Simulation summary

Formula & Symmetry & System & Method & Calculated band gap [eV] & expt. \\
\hline
FeB-type hafnium monosilicide(1 0 0) surface & - & thickness t = 6.8 Å & GGA-PBE & 0.00 & - \\
ordered In$_{0.25}$Ga$_{0.25}$Al$_{0.5}$ & Pm & - & GGA-PBE & 0.00 & - \\
Sc3AlN4 & R-3m & - & PW91 & 0.25 & - \\
1T'-molybdenum ditelluride & - & nanosheet, thickness of 2 layers & PBE+D2 & 0.00 & MoTe2 (1T', P21/m): optical gap 0.06 eV (monolayer, mechanically exfoliated, approximate, FTIR absorption) \\
GaAlAsSb(11$\bar{2}$0) surface & P3m1, trigonal & thickness t = 4.2 Å & HSE & 2.27 & - \\
MoWMn2Co4P4 & Pm & - & r²SCAN & 0.00 & - \\
TiOF & R-3m & - & GGA-PBEsol & 0.00 & - \\
SnGe$_7$Se$_5$Te$_3$ & Pm, monoclinic & - & HSE06@PBE & 0.80 & - \\
LiZn & - & (111)-oriented film, thickness t ≈ 11 Å & GGA-PBE & 0.00 & - \\
MgZnO2 & P3m1 & (11-20) surface, 9.9 Å film & HSE06@PBE & 3.75 & Mg0.5Zn0.5O (alloy): band gap 4.5 eV (film) \\
H2NiSO5 & C2/c & - & HSE & 5.26 & - \\
ZnP$_2$O$_6$ (zinc metaphosphate) & C2/c, monoclinic & (0 0 1)-oriented surface, thickness t = 4.7 Å & GGA-PBE & 2.70 & - \\
Ge$_2$SnSiO$_8$ & P1, triclinic & - & GGA-PBEsol & 2.96 & - \\
Mo2S3Se & Cm & sheet, 2 layers & HSE06@PBE & 1.62 & Mo2S3Se (alloy, P63/mmc): optical gap 1.79 eV (1 layer, photoluminescence) \\
Sb4SeS5 & Cm & - & PBE0@PBE & 0.76 & - \\
MgPbO$_2$ & P4mm, tetragonal & nanosheet, 1 ML & r2SCAN+rVV10 & 3.01 & - \\
SrGe2 & P-3m1 & (11-20) surface, 4.1 Å film & LDA & 0.00 & - \\
Sc$_{10}$InGaN$_{12}$ & C2/m, monoclinic & - & HSE & 1.48 & - \\
Li3Mo2AlO6 & C2/m & (100) surface, 4.5 Å film & GGA-PBE & 0.00 & - \\
ScTaPb$_3$Ge & C2, monoclinic & - & r²SCAN & 0.00 & - \\
Ag$_2$LiCl$_2$Br(11$\bar{2}$0) surface & P3m1, trigonal & thickness t = 7.7 Å & LAK & 2.82 & - \\
Sc$_2$O$_3$ (scandia) & P$\bar{3}$m1, trigonal & (10$\bar{1}$1)-oriented surface, thickness t = 10.3 Å & GGA-PBE & 0.99 & bulk Sc2O3 (cubic, Ia-3): band gap 6.0 eV \\
hexagonal close-packed aluminum(10$\bar{1}$0) surface & - & thickness t = 14.8 Å & PW91 & 0.00 & bulk Al (Fm-3m): band gap 0 eV (a metal, no gap) \\
CaTi$_2$O$_5$(0 1 0) surface & Pmmn, orthorhombic & thickness t = 5.9 Å & GGA-PBE & 3.24 & - \\
InGaAsP(11$\bar{2}$0) surface & P3m1, trigonal & thickness t = 6.2 Å & r2SCAN+D4 & 1.31 & - \\
zinc blende silicon carbide(1 1 0) surface & - & H-terminated 4.6 Å slab & rSCAN & 3.10 & bulk SiC (3C, zincblende, F-43m): band gap 2.4 eV (298 K) \\
HfMoCN & P3m1 & (11-20) surface, 8.9 Å film & r²SCAN & 0.00 & - \\
CdZnNCl & R3m, rhombohedral & - & PBE+D3 & 0.00 & - \\
diamond cubic Si & Fd-3m & (001) surface, 9.5 Å film, hydrogen-capped & HSE06@PBE & 1.96 & bulk Si (diamond structure, Fd-3m): band gap 1.12 eV \\
Mg$_2$Ag & - & (001)-oriented film, thickness ≈ 10 Å, Cd substituted for the outermost Mg & optB88-vdW & 0.00 & - \\
tetragonal barium tetrafluorostannate & - & - & HSE06@PBE & 4.46 & - \\
ZrGa3 & - & (100) film, about 10 Å thick, with Cd for the outermost Ga & r²SCAN & 0.00 & - \\